Computed values

* monoclinic C7Hf3Nb3Ta (#8), V_C^{0} (site 7 of 7), supercell of 42 atoms: DFT (r2SCAN) mean outward shift of the defect site's first shell of neighbours 0.133 Å, largest shift of a host atom 0.146 Å
* Sr2PtAl (R3m), neutral Sr interstitial, 28-atom cell, from the pure elements: DFT (r2SCAN) defect formation energy 1.83 eV
* hR24-tungsten triboride, vanadium atom occupying a tungsten lattice site, 12.5% V doping: DFT (PBEsol) density of states within about 0.4 eV of the Fermi level 0.097 states/eV per atom
* 4Hb-tantalum diselenide (#194): r2SCAN+D3(BJ) lattice constant a 3.466 Å, lattice constant c 25.23 Å [lab value: a = 3.46, c = 25.188 Å (4Hb)]
* cubic nickel germanate (#227), Rh_Ni, 1-in-8 replacement: DFT (r2SCAN) lattice constant a 8.273 Å, mean distance from the doped site to its 6 nearest neighbours 2.148 Å, change in volume per atom 1.838 %
* tetragonal Al2Rh2Sr (#129): DFT (r2SCAN) density of states within about 0.2 eV of the Fermi level 0.410 states/eV per atom
* orthorhombic Pt3Ta2Ti3 (#65): MACE-MPA-0 (machine-learned potential) volume 16.2 Å³ per atom
* Rh2ZnB (Cmcm), (110) surface, 8.4 Å film: HISS work function 4.08 eV
* orthorhombic B4MnNbTa (#44), (010)-oriented surface, 8.0 Å slab: DFT (r2SCAN) net moment 0.42 μB per atom
* cubic CoScZnZr (#216): rSCAN density of states within about 0.4 eV of the Fermi level 0.714 states/eV per atom
* Hf2AgCu (P4mm), Zn substituting for Ag, 1 in 8: hybrid DFT (HSE06) substitution energy -0.06 eV
* monoclinic Mo4Si5Ti2 (#15), V_Mo^{0} (8-fold site), supercell size: 44 atoms, reference: pure elements: SG4 (remark: doubtful: it includes the strain energy of another functional's geometry) defect formation energy 1.17 eV
* BaFe2B2O7 (R32), S substituting for O (2-fold site), 1 in 28: DFT (r2SCAN) (remark: not the ground state) substitution energy 1.88 eV
* tetragonal BPtRh2Sc (#123), Rh_Pt^{0}, supercell of 30 atoms: DFT (PBEsol) density of states within about 0.4 eV of the Fermi level 0.351 states/eV per atom
* Sc4TiIr5 (P4/mmm), (110) surface, 4.4 Å film: DFT (r2SCAN) surface energy 1.88 J/m²
* Mg3Zn5S5Se3 (P3m1), Te substituting for Se (site 3 of 3), 1 in 12: hybrid DFT (HSE06) computed widest gap near the Fermi level 2.328 eV, computed gap between filled and empty levels 2.328 eV
* orthorhombic AsPVW (#31), (100)-oriented surface, 9.8 Å slab: DFT (PBEsol) surface energy 2.17 J/m²
* monoclinic Br3Ge2I3Sr (#8): HLE16 (remark: doubtful) hole mass (harmonic mean over directions) 1.621 m_e
* MgIr4, (110) film, about 13 Å thick ({210} on the underlying cubic axes), with Pt for the outermost Ir: MS-PBEl work function 5.16 eV
* tetragonal Cu3Sn (#139): DFT (PBEsol) density of states within about 0.4 eV of the Fermi level 0.293 states/eV per atom
* tetragonal InNb (#139), Ga_In, 1-in-12 replacement: hybrid DFT (HSE06) (remark: doubtful: the cells may differ in a second way, such as a distortion that only some of them made, so their differences needn't come from the stated change) density of states within about 0.4 eV of the Fermi level 0.436 states/eV per atom
* Mg4CdGeS4Te2 (Cm): DFT (r2SCAN) volume 21.3 Å³ per atom
* L12 AgPt3, Be on the Ag site, on 1 of 8 sublattice sites: DFT (r2SCAN) substitution energy -0.94 eV
* CsCaMnCl6 (C2), Se substituting for Cl (site 1 of 3), 1 in 18: DFT (r2SCAN) computed widest gap near the Fermi level 0.655 eV, computed gap between filled and empty levels 0.233 eV
* tetragonal BiHfZr (#107), (110)-oriented surface, 7.9 Å slab: hybrid DFT (HSE06) work function 3.77 eV
* monoclinic AsP (#10), atomically thin sheet, number of layers: 2: PBEsol+D3(BJ) computed smallest direct gap 0.831 eV [lab value: bulk AsP (alloy, Cmce): band gap 0.23 eV (FTIR absorption)]
* Ti2PSe2 (R-3m), sheet, 3 layers: DFT-LDA work function 5.54 eV
* triclinic Ag3CuGe2S6 (#1): DFT (PBEsol) energy of formation -0.26 eV per atom
* hexagonal B4FeTa (#191), (11-20)-oriented surface, 7.7 Å slab: r2SCAN+rVV10 (remark: doubtful: the cells may be in different spin or electronic states, so their differences needn't come from the stated change) work function 4.69 eV
* cubic Co2MnTa (#225), (110)-oriented surface, 4.2 Å slab: HISS (remark: doubtful: it includes the strain energy of another functional's geometry) surface energy 2.57 J/m²
* hexagonal AgAu3 (#194): hybrid DFT (HSE06) density of states within about 0.2 eV of the Fermi level 0.265 states/eV per atom
* Ta2Mo3 (R-3m): HSE12s density of states within about 0.2 eV of the Fermi level 0.382 states/eV per atom